{"formula": "α-quartz SiO2", "sg": "P3121", "case": "H substituting for O, 1 in 18", "xc": "DFT-PBEsol", "remark": "doubtful", "highest spin moment of any atom [μB]": 0.072}
{"formula": "Cs2AgCrCl6", "sg": "P-3m1", "xc": "DFT-PBE", "highest spin moment of any atom [μB]": 2.866}
{"formula": "lanthanum sesquioxide", "sg": "P-3m1", "case": "substitutional nitrogen on the oxygen site (6-fold site), under -1% of biaxial strain in the (0001) plane, 1 in 18", "xc": "DFT-PBEsol", "remark": "doubtful", "highest spin moment of any atom [μB]": 0.523}
{"formula": "titanium(III) bromide", "sg": "R-3", "case": "2D sheet, 1 layer", "xc": "r2SCAN+rVV10", "highest spin moment of any atom [μB]": 0.892}
{"formula": "cobalt(II) metavanadate", "sg": "C2/m", "measured": "ordered moment 4.77 μB (for Co, including a large orbital part, at 4 K, by neutron diffraction, on a powder)", "xc": "PBE+rVV10L+U", "highest spin moment of any atom [μB]": 2.729}
{"formula": "calcite LuBO3", "sg": "R-3c", "case": "Zn substituting for B, 25% Zn", "xc": "revPBE", "highest spin moment of any atom [μB]": 0.287}
{"formula": "MoWS4", "sg": "P-3m1", "case": "substitutional bismuth on the molybdenum site, 1 in 8", "xc": "PBE+D3(BJ)", "highest spin moment of any atom [μB]": 0.189}
{"formula": "NiK2O2", "sg": "I4/mmm", "xc": "DFT (r2SCAN)", "highest spin moment of any atom [μB]": 1.284}
{"formula": "Mn2V2O7", "sg": "C2/m", "case": "(110) surface, 5.0 Å film", "xc": "DFT-PBEsol", "highest spin moment of any atom [μB]": 3.803}
{"formula": "spinel AlCo2O4", "xc": "DFT-PBE", "highest spin moment of any atom [μB]": 2.745}
{"formula": "manganous sulfate", "sg": "Cmcm", "measured": "ordered moment 4.8 μB (orthorhombic, for Mn, 4.2 K)", "xc": "DFT-PBE", "highest spin moment of any atom [μB]": 4.517}
{"formula": "GeCr2SiTe6", "sg": "R3", "case": "sheet, 4 layers", "xc": "LDA+U", "highest spin moment of any atom [μB]": 3.485}
{"formula": "Ag2ReCl6", "sg": "R-3", "xc": "DFT (r2SCAN)", "highest spin moment of any atom [μB]": 2.449}
{"formula": "In2Ga2Se3Te", "sg": "P3m1", "case": "Mn substituting for In (site 1 of 2), 1 in 8", "xc": "PBE+D3(BJ)", "highest spin moment of any atom [μB]": 3.785}
{"formula": "Al3NO3", "sg": "R-3m", "case": "neutral vacancy on the aluminum sublattice (next to 1 N and 3 O), 28-atom cell", "xc": "DFT-PBEsol", "remark": "doubtful", "highest spin moment of any atom [μB]": 0.726}
{"formula": "CoLi6Cl8", "sg": "I4/mmm", "xc": "DFT-PBEsol", "highest spin moment of any atom [μB]": 2.463}
{"formula": "Mg3NH3", "sg": "Pm-3m", "case": "neutral vacancy on the hydrogen sublattice, 56-atom cell", "xc": "r2SCAN+D3(BJ)", "highest spin moment of any atom [μB]": 0.028}
{"formula": "PtCrSe4", "case": "2D sheet", "xc": "hybrid DFT (HSE06)", "highest spin moment of any atom [μB]": 2.929}
{"formula": "PtMnSe4", "case": "2D sheet", "xc": "PBE+U", "highest spin moment of any atom [μB]": 3.609}
{"formula": "TiVP4O14", "sg": "P1", "xc": "DFT (r2SCAN)", "highest spin moment of any atom [μB]": 0.820}
{"formula": "AlGa2P3", "sg": "P3m1", "case": "neutral vacancy on the gallium sublattice (site 1 of 2), 24-atom cell", "xc": "rSCAN", "highest spin moment of any atom [μB]": 0.224}
{"formula": "NiMgO2", "sg": "C2/m", "xc": "DFT-PBE", "remark": "doubtful", "highest spin moment of any atom [μB]": 1.449}
{"formula": "rutile-type zirconium(IV) oxide", "case": "substitutional nitrogen on the oxygen site, 1 in 16", "xc": "DFT-PBEsol", "remark": "doubtful", "highest spin moment of any atom [μB]": 0.490}
{"formula": "Ge2RhVTe6", "case": "2D sheet", "xc": "optB88-vdW", "highest spin moment of any atom [μB]": 1.906}